Computed values

We ran HSE06 on Pb replacing Mo (Pb(Mo)) (site 1 of 2) in beta-magnesium molybdate (substituted fraction x = 1/4) and found that its theoretical highest occupied to lowest unoccupied eigenvalue gap is 2.967 eV, its net μ_spin per cell is 2 Bohr magnetons and its largest on-site spin moment is 0.757 Bohr magnetons.
We ran PBEsol on ordered In₀.₇₅Ga₀.₂₅N (I4̄2m) and found that its C44 is 93.15 GPa, its Hill-averaged Poisson ratio is 0.313, its Vickers hardness (empirical model) is 9.444 GPa, its isotropic aggregate VP is 5.812 km s⁻¹, its transverse sound velocity vt of the polycrystalline aggregate is 3.034 km s⁻¹ and its elastic-constant Debye temperature TD is 415.7 K.
We ran r2SCAN+SOC on the InLa₄Te₃(100) surface (I4/mmm) (9.6 Å slab) (remark: doubtful: it includes the strain energy of another functional's geometry) and found that its γ_surf is 0.5 J m⁻².
We ran PBEsol on the (100) surface of V7Si (I4/mmm) (10.5 Å film) and found that its average DOS within approximately ±0.2 eV of the Fermi level is 1.307 states/eV per atom.
When a neutral Ga-on-Sc antisite (next to 4 Ga, 1 Pd and 3 Rh) in Sc4RhPdGa2 (R-3m) (32-atom cell, from the pure elements) is calculated with PBEsol, the formation energy E_f is 0.8 eV.
We ran PBEsol+DMFT on the PtCoSi(110) surface (F4̄3m) (3.9 Å slab) and found that its max. long-lived d moment (PM state) is 1.106 Bohr magnetons, its highest instantaneous on-site magnetic moment of the d electrons is 1.602 Bohr magnetons and its QP mass enhancement is 5.227.
When Rh5NiAl4 (P4/mmm) is calculated with HSE06, the average DOS within approximately ±0.2 eV of the Fermi level is 0.214 states/eV per atom, the spin polarisation of the electronic states near the Fermi level is -40.42 % and the largest on-site spin moment is 1.248 Bohr magnetons.
When a neutral C interstitial in TiIrGe (Pnma) (24-atom cell) is calculated with r2SCAN, the maximum atomic displacement in the host lattice is 0.227 Å.
We ran PBEsol on Sb replacing Te (Sb(Te)) in ordered CdS₀.₆Te₀.₄ (Cm) (substituted fraction x = 1/6) (remark: doubtful: the moment doesn't fit the electron count, so bands are partly filled on this k-mesh) and found that its net μ_spin per cell is 0.663 Bohr magnetons and its largest on-site spin moment is 0.157 Bohr magnetons.
When Ge substituting for Ga in LaGaOSe2 (Pca21) (1 in 8) is calculated with r2SCAN, the theoretical widest DOS gap near the Fermi level EF is 0.975 eV and the theoretical highest occupied to lowest unoccupied eigenvalue gap is 0.370 eV.
We ran PBEsol on Al₂Co₃Si (P4/mmm) and found that its volume is 11 Å^3/atom.
We ran optB86b-vdW on Mn₂SrSiGe (Cmcm) (remark: doubtful: it includes the strain energy of another functional's geometry) and found that its enthalpy of formation is -0.2 eV atom⁻¹.
When NiPdPt₃Fe₅ (P4mm) is calculated with SevenNet-l3i5 (machine-learned potential) (remark: without LO-TO splitting), the highest Γ-point phonon frequency is 334 cm⁻¹.
When the Ag₆La₅Sr(100) surface (Cmmm) (8.0 Å slab) is calculated with r2SCAN, the average distance from each atom to its closest neighbor is 3.184 Å, the film thickness t from the outermost nuclear positions is 6.014 Å and the minimum distance between any two atoms is 3.088 Å.
When the CuNiRhTa(100) surface (I4̄m2) (7.6 Å slab) is calculated with WC, the average DOS within approximately ±0.2 eV of the Fermi level is 0.856 states/eV per atom.
We ran LDA on the InAg₃Au(112̄0) surface (R3m) (8.9 Å slab) (remark: doubtful: it includes the strain energy of another functional's geometry) and found that its γ_surf is 1.2 J m⁻².
We ran PBEsol on a neutral missing Ir atom (V(Ir)) (site 3 of 3) in PtIr₅Hf₂ (Pbam) (calculated in a cell of 32 atoms) and found that its average DOS within approximately ±0.4 eV of the Fermi level is 0.670 states/eV per atom.
We ran HSE06 on Ta3NbC (C2/m) (remark: doubtful: it includes the strain energy of another functional's geometry) and found that its enthalpy of formation is -0.4 eV atom⁻¹.
We ran HSE06 on the (100) surface of SiGe (Pnnm) (11.1 Å film, hydrogen-capped) and found that its distance between the slab's top and bottom atomic planes, not counting H is 9.690 Å and its closest contact distance among atoms other than hydrogen is 2.338 Å.
When a neutral H interstitial defect (Hᵢ) in GaTl₂YI₆ (R3) (calculated in a cell of 30 atoms) is calculated with PBEsol, the net μ_spin per cell is 1 Bohr magnetons and the largest on-site spin moment is 0.267 Bohr magnetons.
We ran r2SCAN on Co₃Fe₆Y₂Lu (R3̄m) and found that its ρ_calc is 7.852 g/cm3, its average distance from each atom to its closest neighbor is 2.567 Å, its lattice constant a is 5.119 Å, its cell parameter along the c axis is 24.17 Å, its mean interatomic distance between iron and its 6 nearest neighbouring atoms is 2.517 Å and its mean interatomic distance between cobalt and its 6 nearest neighbouring atoms is 2.478 Å.
When the CrMo₈(110) surface (I4/mmm) (13.1 Å slab) is calculated with HSE06, the workfunction is 4.7 eV.
We ran optB88-vdW on the IrFe₅(101) surface (P4/mmm) (10.7 Å slab) (remark: doubtful: it includes the strain energy of another functional's geometry) and found that its γ_surf is 3.0 J m⁻².
We ran HISS+SOC on the Al₂BAs₃(010) surface (Imm2) (11.4 Å slab) and found that its EA is 3.8 eV.
When ZrScSe (P4/nmm) is calculated with r2SCAN, the theoretical VBM–CBM gap is 0.0 eV.
We ran GW (G0W0 from PBEsol) on Bi₂Se₂Te (R3m) and found that its theoretical VBM–CBM gap is 0.6 eV. As measured, Bi2Se2Te (alloy, R-3m) has a band gap of 0.25 eV (ARPES at 10-80 K).
When a neutral In vacancy (site 1 of 2) in In5AlAs6 (P31m) (36-atom cell, from the pure elements) is calculated with PBEsol (remark: doubtful), the formation energy E_f is 3.2 eV.
We ran r2SCAN on the Mo₃TaTi(110) surface (Fmm2) (10.4 Å slab) and found that its average distance from each atom to its closest neighbor is 2.610 Å, its film thickness t from the outermost nuclear positions is 8.885 Å and its minimum distance between any two atoms is 2.461 Å.
When Al replacing Sn (Al(Sn)) (site 2 of 2) in Sn₃Pd₁₂Ta (P4/mmm) (substituted fraction x = 1/6) is calculated with r2SCAN, the substitution energy E_sub is -0.7 eV.
When Co replacing Ag (Co(Ag)) in CdAgLaP₂ (P3m1) (substituted fraction x = 1/9) is calculated with HSE06, the theoretical widest DOS gap near the Fermi level EF is 1.102 eV, the theoretical highest occupied to lowest unoccupied eigenvalue gap is 1.102 eV, the net μ_spin per cell is 2 Bohr magnetons and the largest on-site spin moment is 1.962 Bohr magnetons.
We ran HSE06 on GaInNSb (Pmn2₁) (remark: doubtful: it includes the strain energy of another functional's geometry) and found that its enthalpy of formation is 0.1 eV atom⁻¹.
When a neutral missing Ti atom (V(Ti)) (site 1 of 2) in ordered Zr₀.₆₂₅Ti₀.₃₇₅N (Cmm2) (relative to the pure elements, supercell of 32 atoms) is calculated with PBEsol, the formation energy E_f is 3.6 eV.